DFT results

## NbVCo10 in C2/m, No. 12
r2SCAN results
remark: doubtful
net magnetic moment: 1.07 μB/atom

## MnInAl2 in I4/mmm, No. 139
LDA results
net magnetic moment: 0.46 μB/atom

## VFeCoAl in F-43m, No. 216
r2SCAN results
net magnetic moment: 0.25 μB/atom

## HfMnRuRh in F-43m, No. 216
LDA results
net magnetic moment: 1.02 μB/atom

## alpha-oxygen (O), at 4.5 GPa
r²SCAN+D3(BJ) results
net magnetic moment: 1.00 μB/atom

## Mn2CoSn in F-43m, -1.2% uniaxial strain along [111]
HSE03 results
net magnetic moment: 2.27 μB/atom
measured: unstrained Mn2CoSn (F-43m): saturation moment per atom = 0.745 μB (polycrystal, 5 K, SQUID)

## CeCuOSe in P4/nmm
HSE06 results
net magnetic moment: 0.25 μB/atom

## Ni2SiO4 spinel, +3% biaxial strain in the (111) plane
vdW-DF results
net magnetic moment: 0.57 μB/atom

## Heusler MnCo2Sn, +3% uniaxial strain along [110], other dimensions held
HSE06 results
net magnetic moment: 1.89 μB/atom
measured: unstrained MnCo2Sn (Fm-3m): saturation moment per atom = 1.27 μB (saturation magnetisation)

## NiSbO2 in C222_1, No. 20
r2SCAN results
net magnetic moment: 0.26 μB/atom

## MnSnAl in P4_2/mmc, No. 131
v2-sregTM results
net magnetic moment: 0.63 μB/atom

## Gd2CoIr5Pt4 in Immm, No. 71
HISS results
remark: doubtful: the cell isn't fully relaxed
net magnetic moment: 1.34 μB/atom

## Co2GaGe in Fm-3m, No. 225, +4.5% biaxial strain in the (001) plane, other dimensions held
HSEsol results
net magnetic moment: 0.47 μB/atom

## MnPt2 in Immm
HLE17 results
remark: not the ground state
net magnetic moment: 1.57 μB/atom

## PtNi3O6 in R3, +2% biaxial strain in the (0001) plane
MVS results
net magnetic moment: 0.00 μB/atom

## V3GaO6 in R3, No. 146, on the lattice of ScV3O6
HSE06 results
net magnetic moment: 0.60 μB/atom